Computed values

[PBEsol] tetragonal Ag1 La1 Sb2 (P4/nmm), (100) in-plane biaxial strain of -1.2%: average volume per atom = 25.1 A^3/atom
[PET-OMat-S (machine-learned potential)] trigonal Al3 As2 Ga3 N4 (P3m1): average volume per atom = 14.5 A^3/atom
[LDA] hexagonal Hf1 N2 Zr1 (P-6m2), (0001) in-plane biaxial strain of +2.4%: average volume per atom = 11.8 A^3/atom
[AM05] α-quartz GeO2: average volume per atom = 14.0 A^3/atom; vs experiment: volume = 13.53 Å³/atom (diffraction)
[r2SCAN] hexagonal Sc1 Te1 (P63/mmc), uniaxial [11-20] strain of +1.5%: average volume per atom = 25.6 A^3/atom; vs experiment: unstrained Sc1 Te1 (P63/mmc): volume = 24.71 Å³/atom (293 K, diffraction)
[PBE] CsAgF3 perovskite (I4/mcm), +2.25% uniaxial strain along [110]: average volume per atom = 19.0 A^3/atom; vs experiment: unstrained CsAgF3 (I4/mcm): volume = 17.94 Å³/atom (diffraction)
[PET-MAD-S 1.6 (machine-learned potential)] monoclinic Mo1 N4 Ti2 V1 (Cm): average volume per atom = 9.4 A^3/atom
[PBEsol] rhombohedral Ag1 Li1 O6 Sb2 (R32): average volume per atom = 11.4 A^3/atom
[PBE+U] monoclinic Co1 O8 Si2 Sr3 (C2/c): average volume per atom = 13.3 A^3/atom
[PET-OMAD-S (machine-learned potential)] Ag2Nb3S6Te (Amm2), +1.5% biaxial strain in the (001) plane: average volume per atom = 19.4 A^3/atom
[MEAM (force field)] hexagonal Li1 Mg7 (P-6m2): average volume per atom = 22.8 A^3/atom
[SevenNet-l3i5 (machine-learned potential)] trigonal Al1 As1 Ga1 N1 (P3m1), (0001) in-plane biaxial strain of +2%: average volume per atom = 17.3 A^3/atom
[PBEsol] orthorhombic C1 N3 Ti8 (C222), at 12 gigapascals: average volume per atom = 11.8 A^3/atom
[SCAN] Ga4As3N (P-43m): average volume per atom = 19.4 A^3/atom
[rigid-ion Morse (force field)] diopside (CaMgSi2O6) (C2/c), (001) in-plane biaxial strain of -1%: average volume per atom = 11.1 A^3/atom; vs experiment: unstrained CaMgSi2O6 (C2/c): volume = 10.98 Å³/atom (diffraction)
[PBEsol] rhombohedral Al1 O3 Y1 (R-3c), uniaxial [0001] strain of +0.5%: average volume per atom = 10.1 A^3/atom; vs experiment: unstrained Al1 O3 Y1 (P63/mmc): volume = 12.34 Å³/atom (diffraction)
[PBE] tetragonal Cr1 Fe2 Ni1 (P4mm): average volume per atom = 11.3 A^3/atom
[r2SCAN] rhombohedral Fe1 Na1 O6 Y2 (R-3), uniaxial [0001] strain of +1.5%: average volume per atom = 11.8 A^3/atom
[PBEsol] Fe4Co3Ni (P4/mmm): average volume per atom = 11.1 A^3/atom
[PET-OMat-S+D3(BJ) (machine-learned potential)] orthorhombic N2 O1 Si2 (Cmc21), (010) in-plane biaxial strain of +1.5%: average volume per atom = 12.2 A^3/atom; vs experiment: unstrained N2 O1 Si2 (Cmc21): volume = 11.76 Å³/atom (diffraction)
[PBEsol] hexagonal Co1 Si1 Ti1 (P-62m), (0001) in-plane biaxial strain of -1.5%: average volume per atom = 12.4 A^3/atom
[PET-OMat-S (machine-learned potential)] wurtzite ZnS (P63mc), (0001) in-plane biaxial strain of -1%: average volume per atom = 19.9 A^3/atom; vs experiment: unstrained ZnS (P63mc): volume = 19.81 Å³/atom (diffraction)
[PET-OMat-S (machine-learned potential)] trigonal Pb3 Sn1 (P3m1), at 1.5 gigapascals: average volume per atom = 39.8 A^3/atom
[PET-OMat-S (machine-learned potential)] SrVO2Se (P4/mmm): average volume per atom = 16.6 A^3/atom
[PBE] monoclinic Al1 In2 N6 Sc3 (C2/m), (001) in-plane biaxial strain of +3%: average volume per atom = 12.1 A^3/atom
[MACE-MPA-0 (machine-learned potential)] cubic Hg1 O6 Pb2 Te1 (Fm-3m): average volume per atom = 15.1 A^3/atom
[PBEsol] cubic Ag1 Al1 Pt1 Ru1 (P-43m): average volume per atom = 14.6 A^3/atom
[SevenNet-0 (machine-learned potential)] pyrochlore Y2Hf2O7 (Fd-3m): average volume per atom = 13.2 A^3/atom
[r2SCAN] orthorhombic Fe1 Mn1 Ni3 Pd3 (Pmmm): average volume per atom = 12.9 A^3/atom
[r2SCAN] L12 ScIr3 (Pm-3m): average volume per atom = 15.1 A^3/atom
[LDA] monoclinic Cd1 Co1 S2 Sb2 (Pm), (001) in-plane biaxial strain of -2%: average volume per atom = 19.4 A^3/atom
[PBEsol] Ag5In4Sn (Cm): average volume per atom = 20.8 A^3/atom